Simulation summary

r²SCAN+rVV10 predicts that ordered CdS₀.₇₅Te₀.₂₅ (space group #8) (-1% uniaxial strain along [100]) has a volume per atom of 27.1 Å³/atom. r2SCAN meta-GGA gives AgAs₂In₃Se₂ (space group #115) a volume per atom of 28.3 Å³/atom. r2SCAN meta-GGA predicts that Ba2Ag5LaSe5S (space group Cm) has a volume per atom of 26.2 Å³/atom. HSE06 hybrid DFT predicts that CsPdI3 (space group C2/m) has a volume per atom of 47.4 Å³/atom. r2SCAN meta-GGA gives CsI2 (space group C2/m) (+1% biaxial strain in the (100) plane) a volume per atom of 56.5 Å³/atom. DFT (PBEsol) gives C₂CaN₂S₂ (space group #15) a volume per atom of 16.7 Å³/atom. Measurements on it find a volume of 17.37 Å³/atom (diffraction). PBEsol+D3(BJ) gives Cu₂GeHgS₂Te₂ (space group #5) a volume per atom of 22.7 Å³/atom. vdW-DF-cx gives AgCs₄Cu₃ (space group #25) a volume per atom of 37.4 Å³/atom. r²SCAN+D3(BJ) predicts that Hf₂Se₄TaTe₂ (space group #156) has a volume per atom of 25.8 Å³/atom. HSE06 hybrid DFT predicts that GeInSb (space group #186) has a volume per atom of 26.8 Å³/atom. DFT (PBEsol) gives AsCdGaS (space group #160) (+1% biaxial strain in the (0001) plane) a volume per atom of 23.9 Å³/atom. PBE0-1/3 predicts that B₂O₃PbS₃Zr (space group #1) has a volume per atom of 17.6 Å³/atom. DFT (PBEsol) predicts that Mo₂TaW₃ (space group #123) has a volume per atom of 15.8 Å³/atom. BEEF-vdW gives ordered Hg₀.₄Zn₀.₆Se₀.₈Te₀.₂ (space group #160) (at 4 GPa) a volume per atom of 26.2 Å³/atom. r2SCAN meta-GGA gives LuAl (space group Pm-3m) a volume per atom of 21.3 Å³/atom. PET-OMat-S (machine-learned potential) gives CoNi₂Ta (space group #69) a volume per atom of 12.3 Å³/atom. SCAN predicts that Cu₂InPt (space group #123) has a volume per atom of 14.3 Å³/atom. r²SCAN+SOC predicts that ordered Mg₁.₅Zn₀.₅Ag (space group #123) has a volume per atom of 17.8 Å³/atom. PET-OMat-S (machine-learned potential) predicts that BCRh₆Sm₂ (space group #225) has a volume per atom of 15.0 Å³/atom. r²SCAN+D3(BJ) predicts that Mo₃S₆Te₂Ti (space group #156) (-1.5% biaxial strain in the (0001) plane) has a volume per atom of 19.5 Å³/atom. MACE-MPA-0 (machine-learned potential) gives HfTi2GeO8 (space group Imm2) a volume per atom of 10.9 Å³/atom. PET-OMat-S (machine-learned potential) predicts that MgNScZr₂ (space group #123) (+0.8% biaxial strain in the (001) plane) has a volume per atom of 18.6 Å³/atom. PET-OMat-S (machine-learned potential) gives Heusler AlCo₂Ti a volume per atom of 12.3 Å³/atom. MS0 gives MgGeP2 (space group I-42d) a volume per atom of 22.0 Å³/atom.